optB86b-vdW predicts that SbVSe4 (space group P63/mmc) has an average DOS within approximately ±0.4 eV of the Fermi level of 0.657 states/eV per atom, a spin polarisation near the Fermi level of 38.52 % and a max. atomic spin moment m_s of 1.140 Bohr magnetons. r2SCAN gives Cu3O4 (space group #141) a calculated band gap of 0.00 eV. r2SCAN predicts that a 2D slab of VAsCl (remark: doubtful) has a vacuum work function of 3.87 eV. PBE predicts that BaZnO2 (space group #152) has an atomic volume of 17.4 Å^3/atom. As measured, it has a volume of 16.84 Å³/atom (diffraction). LDA predicts that Fe2Co3Ni3 (space group #115) (+1% biaxial strain parallel to (001)) has a spin polarisation near the Fermi level of -30.51 %, a max. atomic spin moment m_s of 2.578 Bohr magnetons, a strain energy per atom of 1.599 meV per atom and an average in-plane normal stress (+ tensile, − compressive) of 2.773 GPa. rVV10 predicts that PbGeMoO6 (space group #149) (remark: doubtful) has a conduction-band effective mass of 0.65 mₑ. SCAN gives CaPd2Ge2 (space group #139) (+3% biaxial strain in (001), no Poisson relaxation) an average DOS within approximately ±0.2 eV of the Fermi level of 0.499 states/eV per atom. BLYP predicts that SrTi2HfO6 (space group R32) has a net magnetic moment μ of 0.15 Bohr magnetons per atom. LDA gives ZrGeO4 (space group #125) (remark: doubtful: it includes the strain energy of another functional's geometry) an E_f of -2.97 eV atom⁻¹. PBE gives Sc5In3N8 (space group #25) (under uniaxial strain of +0.8% in the [010] direction) a strain energy per atom of 0.497 meV per atom and a tension-positive uniaxial stress of 1.743 GPa. r2SCAN+rVV10 predicts that cubic Laves phase SrPd2 (space group Fd-3m) has an atomic volume of 20.0 Å^3/atom. In the lab, SrPd2 (Fd-3m) shows a volume of 19.77 Å³/atom (diffraction). LAK predicts that Fe5Ni3 (space group #65) has an average DOS within approximately ±0.2 eV of the Fermi level of 0.567 states/eV per atom, a spin polarisation near the Fermi level of -57.22 % and a max. atomic spin moment m_s of 3.035 Bohr magnetons. rSCAN gives B2 SnSb an average DOS within approximately ±0.2 eV of the Fermi level of 0.564 states/eV per atom and a mean magnitude of the group velocity on the Fermi surface of 13.22 10⁵ m/s. PBEsol gives CaZrPd4Bi2 (space group R-3m) (+0.5% biaxial strain in the (0001) plane) an atomic volume of 19.8 Å^3/atom. r2SCAN gives La4V6O19 (space group #5) a max. atomic spin moment m_s of 0.880 Bohr magnetons. r2SCAN+D3(BJ) gives RuBr3 (space group #193) (-1.2% biaxial strain parallel to (0001)) a length of lattice vector a of 6.377 angstrom, a length of lattice vector c of 5.825 angstrom, a ρ_calc of 5.516 g cm⁻³, a mean nearest-neighbour distance of 2.495 angstrom, a shortest Ru nearest-neighbour distance of 2.495 angstrom and a maximum first-shell bond length around ruthenium of 2.495 angstrom. When unstrained RuBr3 (P63/mcm) is measured, a = 6.487, c = 5.859 Å (293 K, diffraction). When unstrained RuBr3 (hexagonal, P63/mcm) is measured, the density is 5.3 g/cm³. PBEsol predicts that RhCo (space group #187) (+2% biaxial strain parallel to (0001)) has a lowest zone-center optical phonon frequency (negative if imaginary) of 160.6 1/cm. PW91 gives BePbAs2 (space group #160) (under uniaxial strain of -2.4% in the [11-20] direction) an average DOS within approximately ±0.2 eV of the Fermi level of 0.134 states/eV per atom. PBE predicts that Mo has an atomic volume of 15.8 Å^3/atom. As measured, Mo (Im-3m) has a volume of 15.57 Å³/atom (diffraction). PBE gives a sheet of TaWS4 (+4.5% biaxial strain in its plane) an average DOS within approximately ±0.2 eV of the Fermi level of 0.355 states/eV per atom, a strain energy per atom of 62.67 meV per atom and a mean in-plane 2D stress (positive = tensile) of 6.607 N/m. PBE predicts that LaRu3Si2 (space group #191) (+3% biaxial strain parallel to (0001)) has an atomic volume of 17.2 Å^3/atom. When unstrained LaRu3Si2 (P63/m) is measured, the volume is 16.55 Å³/atom (diffraction). PBEsol predicts that KScRu2O6 (space group #38) (in the unit cell of KScHf2O6) has an average DOS within approximately ±0.2 eV of the Fermi level of 0.670 states/eV per atom, a spin polarisation near the Fermi level of 14.15 % and a max. atomic spin moment m_s of 0.878 Bohr magnetons. LDA predicts that NbAs (space group #225) has an average DOS within approximately ±0.2 eV of the Fermi level of 0.844 states/eV per atom and a mean magnitude of the group velocity on the Fermi surface of 5.533 10⁵ m/s. optB86b-vdW predicts that Al12PbSn (space group #123) (at p = 6 GPa) (remark: doubtful) has an average DOS within approximately ±0.4 eV of the Fermi level of 0.569 states/eV per atom. PBE+D3(BJ) gives MgB2Cl8 (space group P-3m1) (on the lattice of MgB2Br8) a mean nearest-neighbour distance of 1.933 angstrom and an average first-shell bond length around the Cl site of 1.884 angstrom. PET-OMat-S (machine-learned potential) predicts that NiPtAg2Co4 (space group #123) has an E_f of 0.34 eV atom⁻¹. PBE predicts that GaAl2N3 (space group Cm) (Cm order with 50% unlike pairs) has an atomic volume of 11.0 Å^3/atom. r2SCAN predicts that Rb2NaAgTi2O6 (space group #5) (shear strain of +6.75% between the [001] and [010] directions) has a conduction-band effective mass of 1.03 mₑ. HSE06@PBE predicts that 1T-SnSSe (+0.75% biaxial strain parallel to (0001)) has a calculated lowest direct bandgap of 1.777 eV. r2SCAN+D4 predicts that RbCdF3 (space group #221) (in the unit cell of RbZnF3) has a calculated band gap of 4.12 eV. MACE-MPA-0 (machine-learned potential) gives Nb2O5 (space group #25) an atomic volume of 13.1 Å^3/atom. When Nb2O5 (C2/c) is measured, the volume is 11.91 Å³/atom (diffraction). rev-vdW-DF2 predicts that rock-salt SnSe has a ρ_calc of 6.007 g cm⁻³, a mean nearest-neighbour distance of 3.012 angstrom, a length of lattice vector a of 6.024 angstrom and a min. NN distance for Sn of 3.012 angstrom. Experimentally, it has a = 6.02 Å (cF8). Experimentally, SnSe (orthorhombic, Pnma) has a density of 6.19 g/cm³.